Within SevenNet-l3i5 (machine-learned potential), SrAlGaGe2O8 in P3 is found to have a volume per atom of 15.4 Å³ per atom.
orthorhombic Ta$_{3}$Co$_{5}$ in Cmmm, No. 65 was studied in TM, where its volume per atom equals 12.9 Å³ per atom.
Within DFT-r2SCAN, tetragonal CaLa$_{2}$SbN in P4/mmm, No. 123 is found to have a volume per atom of 25.2 Å³ per atom.
tetragonal LiSbTe$_{2}$ in P4mm, No. 99 was studied in DFT-HSE06, where its volume per atom equals 29.0 Å³ per atom.
Within DFT-r2SCAN, K2Na2HfTe4 in C222 is found to have a volume per atom of 42.1 Å³ per atom.
Within DFT-r2SCAN, tetragonal InGa$_{4}$PSb$_{4}$ in I$\bar{4}$, No. 82 is found to have a volume per atom of 27.9 Å³ per atom.
Within MACE-MPA-0+D3(BJ) (machine-learned potential), monoclinic lanthanum dititanate in C2/m, No. 12 is found to have a volume per atom of 16.6 Å³ per atom. As measured, La2Ti2O7 (P21) has a volume of 12.65 Å³/atom (diffraction).
rhombohedral ScSbCo$_{2}$O$_{6}$ in R3, No. 146 was studied in HISS (remark: not the ground state), where its volume per atom equals 10.9 Å³ per atom.
wurtzite cadmium(II) sulfide in P6$_{3}$mc, No. 186 (+1% uniaxial strain along [0001]) was studied in DFT-r2SCAN, where its volume per atom equals 25.5 Å³ per atom. In the lab, unstrained CdS (P63mc) shows a volume of 25.12 Å³/atom (diffraction).
Within DFT-PBEsol, tetragonal Ba$_{3}$BeN$_{2}$O in P4/mmm, No. 123 is found to have a volume per atom of 20.0 Å³ per atom.
tetragonal Ba$_{2}$BeN$_{2}$ in I4/mmm, No. 139 (-0.75% uniaxial strain along [100]) was studied in DFT-PBEsol, where its volume per atom equals 19.7 Å³ per atom.
trigonal Al$_{2}$BP$_{3}$ in P3m1, No. 156 (-1% biaxial strain in the (0001) plane) was studied in SevenNet-l3i5 (machine-learned potential), where its volume per atom equals 17.2 Å³ per atom.
Hf4RhIn in P4/mmm was studied in MACE-MPA-0 (machine-learned potential), where its volume per atom equals 20.5 Å³ per atom.
tetragonal Fe$_{5}$MoGe$_{2}$ in P$\bar{4}$m2, No. 115 was studied in DFT-HSE06, where its volume per atom equals 13.7 Å³ per atom.
Within DFT (LDA), orthorhombic KCd$_{2}$InSe$_{2}$S$_{2}$ in Fmm2, No. 42 is found to have a volume per atom of 26.9 Å³ per atom.
tetragonal lead tetrafluoride in I4/mmm, No. 139 (+0.5% biaxial strain in the (001) plane) was studied in DFT (LDA), where its volume per atom equals 13.3 Å³ per atom. Experimentally, unstrained PbF4 (I4/mmm) has a volume of 14.48 Å³/atom (diffraction).
orthorhombic lithium stannate in Cmmm, No. 65 (-1.2% uniaxial strain along [100]) was studied in DFT-PBEsol, where its volume per atom equals 10.4 Å³ per atom.
Within DFT-PBEsol, tetragonal MgZnO$_{2}$ in P$\bar{4}$m2, No. 115 is found to have a volume per atom of 11.8 Å³ per atom.
Within SevenNet-l3i5 (machine-learned potential), half-Heusler YPdSb in F$\bar{4}$3m, No. 216 (-3.6% biaxial strain in the (001) plane) is found to have a volume per atom of 23.4 Å³ per atom.
SrAuSb in P63/mmc was studied in DFT-PBEsol, where its volume per atom equals 27.3 Å³ per atom. Experiment gives it a volume of 27.40 Å³/atom (diffraction).
triclinic ZnCd$_{2}$Al$_{2}$Se$_{6}$ in P1, No. 1 was studied in SevenNet-0 (machine-learned potential), where its volume per atom equals 27.2 Å³ per atom.
Within DFT-r2SCAN, cubic Cs$_{2}$PdH$_{6}$ in Fm$\bar{3}$m, No. 225 is found to have a volume per atom of 20.3 Å³ per atom.
Within PET-MAD-S 1.6 (machine-learned potential), trigonal BaMgCu$_{2}$Al$_{2}$ in P$\bar{3}$m1, No. 164 is found to have a volume per atom of 21.4 Å³ per atom.
Within HISS, tetragonal Ta$_{5}$NbIr$_{2}$Ni$_{4}$ in I4/mmm, No. 139 is found to have a volume per atom of 14.6 Å³ per atom.
Within DFT-r2SCAN, trigonal KPdS$_{6}$Br in P312, No. 149 (remark: doubtful: it relaxed to a cell whose proportions differ from the given one's by over 8%) is found to have a volume per atom of 28.1 Å³ per atom.
A15 niobium-germanium was studied in TM, where its volume per atom equals 16.8 Å³ per atom. In experiments on it, the volume is 17.25 Å³/atom (diffraction).
Within r²SCAN+D3(BJ)-ATM+SOC, CaAuAs in P-6m2 (+4.5% uniaxial strain along [1-100]) is found to have a volume per atom of 22.6 Å³ per atom.
tetragonal Ta$_{2}$Sn in I4/mmm, No. 139 was studied in DFT (LDA), where its volume per atom equals 18.2 Å³ per atom.
AlAsO4 in I-4 was studied in DFT-r2SCAN, where its volume per atom equals 16.4 Å³ per atom. Experiment gives AlAsO4 (P3121) a volume of 13.63 Å³/atom (293 K, diffraction).
tetragonal LaPdGe$_{2}$Sn in I4mm, No. 107 was studied in DFT-HSE06, where its volume per atom equals 22.0 Å³ per atom.
trigonal Sr$_{2}$SnSe$_{3}$ in P$\bar{3}$m1, No. 164 was studied in DFT-r2SCAN, where its volume per atom equals 30.0 Å³ per atom.
Heusler MnCo$_{2}$Sn (-3% biaxial strain in the (001) plane) was studied in DFT-PBEsol, where its volume per atom equals 12.6 Å³ per atom. Experiment gives unstrained MnCo2Sn (Fm-3m) a volume of 13.57 Å³/atom (diffraction).